Simulation summary

zinc-blende InN by HSE03 → calculated smallest direct gap 0.234 eV [experimental value: band gap = 0.61 eV (zincblende, direct)]
rhombohedral Cd1 Ge1 Mg1 O6 Si1 [R3], +2.25% (0001) biaxial strain, out-of-plane dimension fixed by HSE06@PBE → calculated smallest direct gap 4.088 eV
Mo2Se3Te [P3m1], +1% biaxial strain in the (0001) plane, other dimensions held by PBE0@PBE → calculated smallest direct gap 2.243 eV [experimental value: Mo2Se3Te (alloy, P63/mmc): optical gap = 1.42 eV (1 layer, photoluminescence peak)]
gamma-CuBr [F$\bar{4}$3m] by r2SCAN → calculated smallest direct gap 0.895 eV [experimental value: band gap = 2.91 eV (γ, 298 K, direct)]
rhombohedral Hf1 O6 Pb2 Zr1 [R3m], at 6 GPa by mBJ → calculated smallest direct gap 4.020 eV
SnC [P63mc] by LDA (remark: doubtful: the pseudopotential, basis or grid may have caused an error) → calculated smallest direct gap 2.277 eV
Rh2O3(II)-type In$_{2}$O$_{3}$, -3.6% strain along [001], no Poisson relaxation by PBEsol → calculated smallest direct gap 1.147 eV [experimental value: unstrained In2O3 (cubic, Ia-3): band gap = 2.8 eV (direct)]
zinc-blende ZnS, (001)-plane biaxial strain: -1.5% by HSE06@PBE → calculated smallest direct gap 3.417 eV [experimental value: unstrained ZnS (zincblende, F-43m): band gap = 3.66 eV (300 K)]